First-principles data

Within DFT-r2SCAN, trigonal caesium hexafluorotitanate (P3̄m1, No. 164) is found to have a cell volume per atom of 18.4 Å³/atom. As measured, it has a volume of 18.59 Å³/atom (295 K, diffraction).
Within PET-OMAD-S+D3(BJ) (machine-learned potential), NaLiCuPS4 (I-4) (remark: doubtful: it relaxed to a cell whose proportions differ from the given one's by over 8%) is found to have a cell volume per atom of 18.0 Å³/atom.
MgYScPt2 (I-4m2) was studied in TM, where its cell volume per atom equals 20.5 Å³/atom.
cubic MgPd₂Al (Fm3̄m, No. 225) was studied in DFT (LDA), where its cell volume per atom equals 14.3 Å³/atom.
Within MACE-MPA-0 (machine-learned potential), orthorhombic Sc₄As₃S (Cmmm, No. 65) is found to have a cell volume per atom of 20.0 Å³/atom.
Within WC, Cu2SiS3 (Cmc21) (+2% uniaxial strain along [100]) is found to have a cell volume per atom of 17.4 Å³/atom.
AlB2-type titanium diboride (P6/mmm, No. 191) (biaxially strained by -1.2% in the (101̄0) plane) was studied in DFT-HSE06, where its cell volume per atom equals 8.2 Å³/atom. As measured, unstrained TiB2 (P6/mmm) has a volume of 8.55 Å³/atom (diffraction).
Within PET-OMat-S+D3(BJ) (machine-learned potential), triclinic ScBr₂Cl (P1, No. 1) is found to have a cell volume per atom of 28.8 Å³/atom.
Within PET-MAD-S 1.6 (machine-learned potential), tetragonal LaNi₂P₂ (I4/mmm, No. 139) (biaxially strained by +1% in the (001) plane) (remark: doubtful: it relaxed to a cell whose proportions differ from the given one's by over 8%) is found to have a cell volume per atom of 15.9 Å³/atom. Measurements on unstrained LaNi2P2 (I4/mmm) find a volume of 15.47 Å³/atom (diffraction).
Ti2Si (P-62m) was studied in DFT-r2SCAN, where its cell volume per atom equals 15.7 Å³/atom.
TaVGa2 (Amm2) (+1.6% biaxial strain in the (001) plane) was studied in DFT-PBEsol, where its cell volume per atom equals 15.4 Å³/atom.
Within HISS, hexagonal LuIr (P6₃/mmc, No. 194) (remark: doubtful: it relaxed to a cell whose proportions differ from the given one's by over 8%) is found to have a cell volume per atom of 21.3 Å³/atom. When LuIr (Pm-3m) is measured, the volume is 18.46 Å³/atom (diffraction).
hexagonal Ti₃AsN₂ (P6₃/mmc, No. 194) was studied in DFT-PBEsol, where its cell volume per atom equals 11.4 Å³/atom.
BTe (P-3m1) was studied in r2SCAN+D3(BJ), where its cell volume per atom equals 21.0 Å³/atom.
Within GFN1-xTB (tight binding), SnGe3Si6 (I-4m2) (-3% uniaxial strain along [110]) is found to have a cell volume per atom of 23.3 Å³/atom.
Within PET-OMat-S (machine-learned potential), NaInTe2 (I-42d) is found to have a cell volume per atom of 39.8 Å³/atom. Measurements on NaInTe2 (I4/mcm) find a volume of 31.53 Å³/atom (diffraction).
Sr2AuP (R-3m) was studied in DFT-r2SCAN, where its cell volume per atom equals 31.5 Å³/atom.
cubic Fe₂CoPb (F4̄3m, No. 216) was studied in DFT-HSE06, where its cell volume per atom equals 15.5 Å³/atom.
Within DFT-HSE06, tetragonal MgCdZn₂S₄ (P4̄2m, No. 111) (biaxially strained by +2% in the (001) plane) is found to have a cell volume per atom of 22.2 Å³/atom.
beta-krypton(II) fluoride (P4₂/mnm, No. 136) (under 2 GPa pressure) was studied in DFT (LDA), where its cell volume per atom equals 16.4 Å³/atom.
trigonal GaAl₂Sb₃ (P31m, No. 157) was studied in DFT-PBEsol, where its cell volume per atom equals 28.9 Å³/atom.
Within r2SCANh, orthorhombic Ca₂PF (Pmmn, No. 59) (biaxially strained by +1% in the (001) plane) is found to have a cell volume per atom of 21.4 Å³/atom.
Within DFT-HSE06, orthorhombic tungsten diphosphide (biaxially strained by -2% in the (100) plane) is found to have a cell volume per atom of 14.1 Å³/atom. When unstrained WP2 (Cmc21) is measured, the volume is 14.64 Å³/atom (diffraction).
Within DFT-HSE06, monoclinic MnCoNi₁₀ (C2/m, No. 12) is found to have a cell volume per atom of 11.3 Å³/atom.